Simulation summary

In the lab, unstrained ZnSe (zincblende, F-43m) shows a band gap of 2.7 eV (298 K). With HSE06+D3(BJ), we obtain for zinc monoselenide (space group P4/nmm, No. 129) (+3% biaxial strain in the (001) plane, other dimensions held) a calculated minimum direct band gap of 2.308 eV. With r2SCAN+D4, we obtain for RbNaCO3 (space group P3m1, No. 156) (-1.5% uniaxial strain along [0001], other dimensions held) a calculated minimum direct band gap of 3.558 eV. When In0.5Ga1.5O3 (alloy, monoclinic beta-Ga2O3 type (dominant), C2/m) is measured, the band gap is 4.55 eV (film). Calculations on InGa3O6 (space group R3, No. 146) with HSE06@PBE yield a calculated minimum direct band gap of 3.924 eV. In the lab, NaTaO3 (orthorhombic perovskite, Pnma) at ambient pressure shows a band gap of 4.0 eV. With HSE06@PBE, we obtain for orthorhombic NaTaO3 (space group Pnma) (at 8 GPa) a calculated minimum direct band gap of 4.834 eV.